Simulation summary

## CaSrAsBr (P4/mmm, tetragonal)
DFT (PBEsol) results
remark: without LO-TO splitting
ω_max(Γ): 174 cm-1

## KScZr2O6 (Amm2)
MACE-MPA-0 (machine-learned potential) results
remark: without LO-TO splitting
ω_max(Γ): 772 cm-1

## Al2In4As3Sb3 (P3m1, trigonal)
PET-OMat-S (machine-learned potential) results
remark: without LO-TO splitting
ω_max(Γ): 343 cm-1

## SnPbSTe (R3m, rhombohedral), 0.5 GPa
DFT (PBE) results
remark: without LO-TO splitting
ω_max(Γ): 160 cm-1

## CoZrGe2 (Pmc2_1, orthorhombic)
PET-OMat-S (machine-learned potential) results
remark: without LO-TO splitting
ω_max(Γ): 259 cm-1

## SrPbCl4 (R-3m)
DFT (LDA) results
remark: without LO-TO splitting
ω_max(Γ): 194 cm-1

## RbScO2 (R-3m)
DFT (LDA) results
remark: without LO-TO splitting
ω_max(Γ): 529 cm-1

## LaBiAl2O6 (P4/mmm)
PET-OMat-S (machine-learned potential) results
remark: without LO-TO splitting
ω_max(Γ): 676 cm-1

## LaH2 (Fm-3m, cubic), lattice fixed to that of LuH2
DFT (PBEsol) results
remark: without LO-TO splitting
ω_max(Γ): 1382 cm-1

## TiHfPb2O6 (P4mm, tetragonal)
DFT (PBEsol) results
remark: without LO-TO splitting
ω_max(Γ): 777 cm-1

## alpha-cristobalite SiO2 (P4_12_12, tetragonal)
non-SCC DFTB (tight binding) results
remark: without LO-TO splitting
ω_max(Γ): 1179 cm-1
lab value: highest zone-centre phonon 1196 cm⁻¹ (powder, infrared spectroscopy)

## tetragonal ZrO2, +1% uniaxial deformation along [001]
rigid-ion Morse (force field) results
remark: doubtful; without LO-TO splitting
ω_max(Γ): 716 cm-1
lab value: unstrained ZrO2 (tetragonal, P42/nmc): highest zone-centre phonon 648 cm⁻¹ (powder, Raman spectroscopy)

## LuYO3 (R32, rhombohedral)
SevenNet-0 (machine-learned potential) results
remark: without LO-TO splitting
ω_max(Γ): 576 cm-1

## rutile HfO2
DFT (PBEsol) results
remark: without LO-TO splitting
ω_max(Γ): 787 cm-1
lab value: HfO2 (P21/c): highest zone-centre phonon 773 cm⁻¹ (Raman scattering)

## GaInBSb3 (P3m1, trigonal)
PET-OMAD-S (machine-learned potential) results
remark: without LO-TO splitting
ω_max(Γ): 530 cm-1

## Mg3CdO4 (Pm, monoclinic)
CHGNet 0.3.0 (machine-learned potential) results
remark: without LO-TO splitting
ω_max(Γ): 514 cm-1

## SiSn (Imm2, orthorhombic)
GFN1-xTB (tight binding) results
remark: without LO-TO splitting
ω_max(Γ): 452 cm-1

## Sr2TeCl2 (Ibam, orthorhombic)
PET-MAD-S 1.6+D3(BJ) (machine-learned potential) results
remark: without LO-TO splitting
ω_max(Γ): 225 cm-1

## tetragonal TiBaO3
DFT (r2SCAN) results
remark: without LO-TO splitting
ω_max(Γ): 553 cm-1
lab value: highest zone-centre phonon 515 cm⁻¹ (single crystal, Raman)

## Ba3ZrRu2O9 (P4/mmm)
MACE-MPA-0 (machine-learned potential) results
remark: without LO-TO splitting
ω_max(Γ): 656 cm-1

## rutile (TiO2)
DFT (PBE) results
remark: without LO-TO splitting
ω_max(Γ): 769 cm-1
lab value: highest zone-centre phonon 826 cm⁻¹ (rutile, Raman)

## NbAgP2 (R-3m, rhombohedral)
vdW-DF-C09 results
remark: without LO-TO splitting
ω_max(Γ): 355 cm-1

## Sc3InN4 (R-3m)
DFT (PBEsol) results
remark: without LO-TO splitting
ω_max(Γ): 634 cm-1

## InAg (C2/m, monoclinic), -3.6% (001) biaxial strain, out-of-plane dimension fixed
DFT (r2SCAN) results
remark: without LO-TO splitting
ω_max(Γ): 176 cm-1